Calculated properties

At the SevenNet-0 (machine-learned potential) level, orthorhombic intermetallic HfVW [Imma] shows a bulk modulus B0 of 183 GPa. According to AM05, cubic intermetallic CuNi7 [Fm-3m] has a total magnetic moment per atom of 0.48 μB per atom. At the PBEsol level, trigonal cerium zirconium sulfide Ce2ZrS6 [P-3m1] shows a calculated density of 4.842 g/cm3, an average nearest-neighbor distance ⟨dNN⟩ of 2.696 Å, a length of lattice vector a of 4.591 Å, a lattice parameter c of 10.59 Å and an average distance from the S site to its first coordination shell of 2.963 Å. According to rSCAN, orthorhombic AlGaPSb [I2_12_12_1] (remark: doubtful: it includes the strain energy of another functional's geometry) has an E_form of -0.38 eV atom⁻¹. At the r²SCAN level, Ag2InSn [Cmmm] (+1% biaxial strain in the (010) plane) (remark: doubtful) shows a density of states within about 0.2 eV of the Fermi energy of 0.292 states/eV per atom. At the PBE0@PBE level, orthorhombic PbGeSSe [Pmc2_1] shows a calculated E_gap of 1.79 eV. At the HSE06@PBE level, monoclinic tungsten molybdenum oxide WMoO6 [P2_1/m] (-3% uniaxial strain along [001]) shows a calculated E_gap of 2.70 eV. According to SevenNet-l3i5+D3(BJ) (machine-learned potential), trigonal Al4As3P [P3m1] has a V/N of 22.0 Å³/atom. At the GFN1-xTB (tight binding) level, orthorhombic indium gallium phosphide InGa4P5 [Imm2] shows a V/N of 23.0 Å³/atom. At the PBE level, orthorhombic potassium silver vanadium telluride K2AgVTe4 [Fddd] (remark: without LO-TO splitting) shows a highest optical phonon frequency at Γ of 291 cm^-1. According to PBE, tetragonal platinum cobalt silicide PtCo2Si3 [P4/mmm] has a total magnetic moment per atom of 0.14 μB per atom. At the LDA level, BiI3 [P-3] shows a calculated smallest valence-to-conduction band gap at the same k-point of 2.306 eV. As measured, BiI3 (R-3) has a smallest direct gap of 1.96 eV (single crystal, spectroscopic ellipsometry). At the PBE level, vacancy-ordered double perovskite SnK2Br6 [Fm-3m] (at 2 GPa) shows an electron effective mass m* of 0.24 m0. At the LDA (VWN) level, monoclinic hafnium zirconium molybdenum carbide Hf2ZrMoC4 [C2/m] shows a density of states within about 0.2 eV of the Fermi energy of 0.359 states/eV per atom. According to LAK, rhombohedral Ga2TeS [R-3m] has a density of states at the Fermi energy of 0.430 states/eV per atom and an average Fermi velocity of 9.321 10⁵ m/s. At the GFN1-xTB (tight binding) level, orthorhombic tungsten molybdenum vanadium sulfide WMo2VS8 [Pmm2] shows a lowest Γ-point phonon frequency excluding acoustic modes (imaginary reported as negative) of 18.26 cm^-1. At the PBE level, hexagonal tantalum niobium nitride TaNb5N6 [P-6m2] (at 20 GPa) shows a V/N of 10.1 Å³/atom. At the PET-OMat-S (machine-learned potential) level, hexagonal hafnium rhodium germanide HfRhGe [P-62m] (-1% biaxial strain in the (0001) plane) shows a V/N of 16.5 Å³/atom. At the PBEsol level, trigonal indium aluminum phosphide InAlP2 [P3m1] (+2% biaxial strain in the (11-20) plane) shows a strain perpendicular to the (11-20) plane of -1.328 %. At the LDA level, hexagonal lead zinc selenide PbZnSe2 [P-6m2] (on the lattice of PbZnS2) shows a density of states within about 0.2 eV of the Fermi energy of 0.356 states/eV per atom. At the PBEsol level, Sr6SiN2S [P4/mmm] shows a lowest Γ-point phonon frequency excluding acoustic modes (imaginary reported as negative) of -76.84 cm^-1. According to GFN1-xTB (tight binding), tetragonal GeSi3 [P-4m2] has a V/N of 22.6 Å³/atom. At the PBE level, hexagonal potassium sodium telluride K5NaTe3 [P-62m] (remark: doubtful) shows a direction-averaged hole mass mh (harmonic mean) of 1.330 m0. At the PBEsol level, trigonal scandium gallium aluminum nitride ScGaAlN3 [P3m1] shows a calculated E_gap of 2.52 eV. According to LDA, monoclinic AlB7N8 [Cm] (remark: doubtful: it includes the strain energy of another functional's geometry) has an E_form of -1.35 eV atom⁻¹. At the PBE level, tetragonal strontium calcium tin oxide SrCaSn2O6 [P4/mmm] shows a V/N of 13.9 Å³/atom. According to HSE06, tetragonal H2O [P4_2nm] has a calculated smallest valence-to-conduction band gap at the same k-point of 7.666 eV. Experimentally, H2O (ice, P63/mmc) has an optical gap of 7.4 eV (ultraviolet absorption edge). According to PBE+D3(BJ), trigonal indium gallium selenide In3GaSe4 [P3m1] (+0.75% uniaxial strain along [1-100]) (remark: doubtful: the gap is so narrow that the bands may be inverted) has an electron effective mass m* of 0.07 m0. According to LDA, InAlSeTe2 [R3m] has an E_form of -0.39 eV atom⁻¹. According to HSE06@PBE, monoclinic Al2GeSiO7 [Cm] has a calculated smallest valence-to-conduction band gap at the same k-point of 5.312 eV. At the r²SCAN level, hexagonal niobium tungsten sulfide NbWS4 [P-6m2] shows a density of states within about 0.2 eV of the Fermi energy of 0.408 states/eV per atom. At the PBEsol level, monoclinic RuPtGeSi [Pm] (on the lattice of PtNiGeSi) shows an average nearest-neighbor distance ⟨dNN⟩ of 2.403 Å and a Ru-site bond length averaged over the 10 nearest neighbours of 2.593 Å.